Computed values

zirconium silicon selenide(100) (space group P4/nmm, No. 129), 9.0 Å thin film by GGA-PBEsol -> theoretical energy gap 0.0 eV
GaIn2P2Sb(11-20) (space group P3m1, No. 156), 6.4 Å thin film by HSE06 -> theoretical energy gap 1.1 eV
ZnSr2N2 (space group Fmmm, No. 69) by HSE06@PBE -> theoretical energy gap 1.7 eV
In2SeS (space group R3m, No. 160), atomically thin sheet, 1 layer thick by LDA -> theoretical energy gap 1.5 eV
hafnium ditelluride (space group P63mc, No. 186), atomically thin sheet, 3 layers thick by PBE+D3(BJ) -> theoretical energy gap 0.0 eV
gallium telluride (space group R3m, No. 160) by GLLB-SC -> theoretical energy gap 0.5 eV [expt.: GaTe (layered, C2/m): band gap = 1.8 eV (0 K)]
Ta2VScO8 (space group Imm2, No. 44) by SCAN -> theoretical energy gap 0.0 eV
NbW2Si6 (space group Fmmm), (001) surface, 20.5 Å film by GGA-PBEsol -> theoretical energy gap 0.0 eV
GaInSe2 (space group R3m, No. 160) by HSE06@PBE (remark: doubtful: the step to a band edge, which was taken from another method's bands, may not hold here) -> theoretical energy gap 0.8 eV
α-cristobalite germanium dioxide by PBEsol+D3(BJ) -> theoretical energy gap 3.4 eV [expt.: GeO2 (rutile, P42/mnm): band gap = 4.68 eV (10 K, optical absorption)]
SnGeTeSe (space group Cm) by GGA-PBEsol -> theoretical energy gap 0.2 eV
GaInO3 (space group R-3, No. 148) by HSE06@PBE -> theoretical energy gap 3.0 eV [expt.: GaInO3 (β-Ga2O3 type, C2/m): band gap = 3.3 eV (approximate)]
Au3Cu (space group Pm-3m), (111) surface, 11.5 Å film by LDA -> theoretical energy gap 0.0 eV [expt.: bulk Au3Cu (ordered L1_2, Pm-3m): band gap = 0 eV (metallic, no gap)]
LiNaCl2 (space group R-3m, No. 166) by r²SCAN -> theoretical energy gap 6.4 eV
MoTi (space group Cmmm, No. 65) by GGA-PBE -> theoretical energy gap 0.0 eV
SnSiO4 (space group Pmn21) by PBE0@PBE -> theoretical energy gap 4.6 eV
GeP (space group C2/m), sheet, 3 layers by LDA -> theoretical energy gap 0.5 eV [expt.: bulk GeP (C2/m): band gap = 0.9 eV]
Zn2SnGeO6 (space group R3) by PBE+D3(BJ) -> theoretical energy gap 1.6 eV
BN (space group F-43m), (110) surface, 12.7 Å film by PBE0@PBE -> theoretical energy gap 4.7 eV [expt.: bulk BN (cubic, F-43m): band gap = 6.4 eV]
Sn2H, sheet, with Cl for the outermost H by r²SCAN+rVV10 (remark: doubtful: so small a gap may close between the k-points) -> theoretical energy gap 0.0 eV
NaKGe7 (space group P3m1, No. 156) by LDA -> theoretical energy gap 0.0 eV
Ga2TeSe (space group P3m1) by PBEsol+D3(BJ) -> theoretical energy gap 0.2 eV [expt.: GaTe0.5Se0.5 (alloy, monoclinic, C2/m): band gap = 1.8 eV (nanostructure, photoluminescence)]
YCI (space group C2/m, No. 12), atomically thin sheet, 1 layer thick by GGA-PBEsol -> theoretical energy gap 0.0 eV [expt.: bulk YCI (C2/m): band gap = 0 eV (a metal, no gap)]
silver(0001) (space group R-3m, No. 166), 7.0 Å thin film by GGA-PBEsol -> theoretical energy gap 0.0 eV [expt.: bulk Ag (Fm-3m): band gap = 0 eV (a metal, no gap)]
Bi2Ca(001) (space group Cmcm, No. 63), 9.1 Å thin film by AM05 -> theoretical energy gap 0.0 eV [expt.: bulk Bi2Ca (Cmcm): band gap = 0 eV (a metal, no gap)]
BSb (space group Fmm2) by HSE06 (remark: doubtful: the cell's symmetry or starting geometry may have kept it from a lower structure) -> theoretical energy gap 0.0 eV
α-MnAs (space group P63/mmc) by GGA-PBE -> theoretical energy gap 0.0 eV [expt.: band gap = 0 eV (metallic, no gap)]
SnCSi10 (space group Cm, No. 8) by AM05 -> theoretical energy gap 0.0 eV
SnWMoTiS8 (space group P-1, No. 2) by GFN1-xTB (tight binding) -> theoretical energy gap 0.0 eV
half-Heusler PtTiGe (space group F-43m, No. 216) by GW (G₀W₀@PBE) -> theoretical energy gap 1.3 eV
InScN2 (space group R-3m, No. 166) by PBEsol0 -> theoretical energy gap 3.8 eV
Sn4S5Se3, atomically thin sheet by GGA-PBEsol -> theoretical energy gap 0.9 eV